Formula  Symmetry  Theory  Remark  Result  measured
GdNa$_{3}$F$_{6}$  R$\bar{3}$, No. 148  r2SCAN+rVV10  the magnetic order is undecided  maximum on-site magnetic moment 6.83 Bohr magnetons; saturation magnetisation μ_0M_s 0.54 T; energetic preference for ferromagnetism over the lowest-lying alternative ordering 0.0 meV per magnetic atom  -
B32 CdLi  -  the RPA on formation and cohesion (on PBEsol's orbitals)  -  RPA formation energy -0.24 eV per atom; E$_{coh}$ (RPA) 1.44 eV per atom  -
molybdenum sulfoselenide  P$\bar{3}$m1, No. 164  r2SCAN+D4  -  ρ$_{calc}$ 5.89 g/cm3; signed distance to the hull of all other phases (positive above) 10 meV per atom  -
Re$_{3}$KO$_{2}$N$_{4}$  Cm, No. 8  r2SCAN+rVV10  -  magnetic moment per atom 0.0 Bohr magnetons per atom  -
Ruddlesden-Popper HfSr$_{2}$O$_{4}$  I4/mmm, No. 139  hybrid DFT (HSE06)  -  mean atomic volume 15 Å3/atom  -
Cu$_{3}$GdPb$_{2}$Sr$_{2}$O$_{8}$  P4/mmm, No. 123  DFT (r2SCAN)  -  ρ$_{calc}$ 7.69 g/cm3; atomization energy per atom 4.88 eV per atom  -
SbAs$_{2}$S$_{3}$I$_{3}$  P2$_{1}$, No. 4  r2SCAN+D4  -  ρ$_{calc}$ 4.36 g/cm3; signed distance to the hull of all other phases (positive above) 27 meV per atom  -
TcReMnMgO$_{6}$  P1, No. 1  r2SCAN+U  -  ρ$_{calc}$ 7.01 g/cm3; signed distance to the hull of all other phases (positive above) 45 meV per atom  -
CdNa$_{2}$Ge$_{2}$S$_{6}$  Cc, No. 9  r2SCANh  -  mean atomic volume 24 Å3/atom  volume 23.99 Å³/atom (296 K, diffraction)
BaCu2Cd(CN)6  P1  DFT (r2SCAN)  -  ρ$_{calc}$ 2.74 g/cm3; atomization energy per atom 5.23 eV per atom  -
scheelite-type potassium tetraoxorhenate(VII)  -  hybrid DFT (HSE06)  -  computed VBM–CBM gap 5.6 eV  -
Zr$_{5}$Mg$_{3}$  I4/mmm, No. 139  DFT (r2SCAN)  -  computed VBM–CBM gap 0.0 eV  -